Simulation summary

r2SCAN meta-GGA predicts that rhombohedral Ni₁₀Ge₂AsO₁₆ (space group R3̄m) has a volume per atom of 10 A^3/atom. r2SCAN meta-GGA predicts that trigonal K₂Pt₂Ge (space group P3̄m1) has a volume per atom of 34 A^3/atom. r2SCAN meta-GGA gives Cs3AlO3 (space group C2/m) a volume per atom of 23 A^3/atom. r²SCAN+rVV10 gives triclinic Ca(OF₂)₂(PF₆)₂ (space group P1̄) a volume per atom of 13 A^3/atom. r²SCAN+rVV10 gives HgCd3Se4 (space group Pmn21) a volume per atom of 29 A^3/atom. r2SCAN meta-GGA predicts that cubic CoRu₃Ga₄ (space group Im3̄m) has a volume per atom of 13 A^3/atom. r²SCAN+rVV10 gives orthorhombic BaCu₂SnSe₄ (space group Ama2) a volume per atom of 26 A^3/atom. Experiment gives it a volume of 26.37 Å³/atom (298 K, diffraction). r2SCAN meta-GGA predicts that NaSc3S4 (space group R-3m) has a volume per atom of 19 A^3/atom. r2SCAN meta-GGA gives KBaSr2Ca4Nb8O24 (space group Pmmm) a volume per atom of 13 A^3/atom. r²SCAN+rVV10 predicts that monoclinic Bi₂O₃ (space group C2/c) has a volume per atom of 17 A^3/atom. When Bi2O3 (P-421c) is measured, the volume is 16.91 Å³/atom (diffraction). HSE06+D3 predicts that trigonal Mg₃Be₂P₂S₂ (space group P3̄m1) has a volume per atom of 15 A^3/atom. HSE06 hybrid DFT predicts that rhombohedral ordered In₁.₅Ga₀.₅O₃ (space group R3̄) has a volume per atom of 12 A^3/atom.